DFT results

Compound	Space group	System	Theory	Remark	Result	measured
Be2PN3	Cmc21	+1.5% [001] uniaxial strain	DFT (PBEsol)	without LO-TO splitting	top zone-centre optical mode 1006 cm⁻¹	-
Pb5SSe2Te2	I4mm	-	rev-vdW-DF2	-	average electron effective mass 0.30 m_0	-
TiCdSeO6	P312	-	DFT (PBEsol)	-	average electron effective mass 0.41 m_0	-
VNbMgO2F8	Cm	+3.6% strain along [100], no Poisson relaxation	rVV10	without LO-TO splitting	top zone-centre optical mode 1063 cm⁻¹	-
AgAu2Al	P63/mmc	-	r²SCAN+SOC	-	volume per atom 17.8 Å3/atom	-
ZnMnS2	P-4m2	-	r²SCAN+rVV10	-	volume per atom 19.7 Å3/atom	-
MgNaRbO2	C2/c	+3% equibiaxial strain in (001), other strain components zero	B3LYP	-	computed direct gap Eg,dir 4.193 eV; E_strain 9.335 meV per atom; average in-plane stress (σxx + σyy)/2 (tensile > 0) 3.004 GPa	-
greenockite (cadmium monosulfide)	-	-0.5% [1-100] uniaxial strain	PET-OMat-S (machine-learned potential)	-	average lattice thermal conductivity at room temperature 14.83 W m⁻¹ K⁻¹; lattice thermal conductivity perpendicular to the c axis at room temperature 14.25 W m⁻¹ K⁻¹; lattice thermal conductivity parallel to c (300 K) 16.00 W m⁻¹ K⁻¹; average lattice thermal conductivity of the isotopically pure crystal at room temperature 15.54 W m⁻¹ K⁻¹	unstrained CdS (P63mc): thermal conductivity 0.2 W/(cm K) (300 K); unstrained CdS (greenockite, P63mc): thermal conductivity 14 W/(m K) (in the basal plane); unstrained CdS (wurtzite, P63mc): thermal conductivity 0.2 W/(cm K) (along c)
ZnCdMg2SeS3	Cm	-	PBEsol+D3(BJ)	-	computed band-gap energy 1.69 eV	-
Y2H2TeSe3	Pm	-	PET-OMAD-S+D3(BJ) (machine-learned potential)	-	formation energy from the elements -1.03 eV/atom	-
GaMg3C	Pm-3m	-	r2SCAN meta-GGA	-	density of states within about 0.2 eV of the Fermi energy 0.326 states/eV per atom; orientationally averaged unscreened plasma frequency 6.002 eV; ρ0λ averaged over transport directions 11.94 10⁻¹⁶ Ω m²	-
InAuNi2	P4/mmm	-	PET-OMat-S (machine-learned potential)	-	bulk modulus 143 GPa	-
AlGaCu2S4	I-42m	-	DFT (PBEsol)	-	volume per atom 18.1 Å3/atom	-
27R-carborundum	-	(0001) in-plane biaxial strain of +1.6%	HSE06 hybrid DFT	-	computed direct gap Eg,dir 4.158 eV	unstrained SiC (3C, F-43m): smallest direct gap 6.0 eV (298 K)
SrAu2Zn	R-3m	on the lattice of SrRh2Zn	DFT (PBEsol)	-	density of states within about 0.2 eV of the Fermi energy 0.390 states/eV per atom; average vF 7.973 10⁵ m/s; orientationally averaged unscreened plasma frequency 6.048 eV; basal-plane Drude plasma energy ħω_p 6.939 eV; bare c-axis plasma frequency ωp,c 3.664 eV; ρ0λ averaged over transport directions 13.00 10⁻¹⁶ Ω m²	-
InAlN2	I-42d	-1.5% uniaxial strain along [001], other dimensions held	BEEF-vdW	-	E_strain 2.018 meV per atom; uniaxial stress σ (positive in tension) -3.119 GPa	-
AgPtZn2	Pmmm	-	DFT (PBEsol)	-	formation energy from the elements -0.31 eV/atom	-
AlBr2I	P-1	under an applied pressure of 6 GPa	HSE06+D3	-	computed band-gap energy 3.46 eV	-
beta-thorium chloride	-	-	HSE06+BSE	doubtful	binding energy of the lowest zero-momentum exciton 0.930 eV; first bright exciton energy EX 4.574 eV; BSE refractive index at 589 nm 2.037	-
bismuth orthoniobate	C2	-	DFT (PBEsol)	doubtful: two programs disagree under PBEsol	volume per atom 15.4 Å3/atom	BiNbO4 (P-1): volume 13.55 Å³/atom (diffraction)
chalcopyrite CuBSe2	-	-	HSE06 hybrid DFT	-	computed direct gap Eg,dir 2.382 eV	-
MoVTi2N2	Imm2	-	HSE06 hybrid DFT	-	density of states within about 0.2 eV of the Fermi energy 0.446 states/eV per atom	-
Ir3Ti2La	P4/mmm	-	HISS	-	computed band-gap energy 0.00 eV	-
InCu2Sr2	Immm	-	HSE12s	-	computed band-gap energy 0.00 eV	-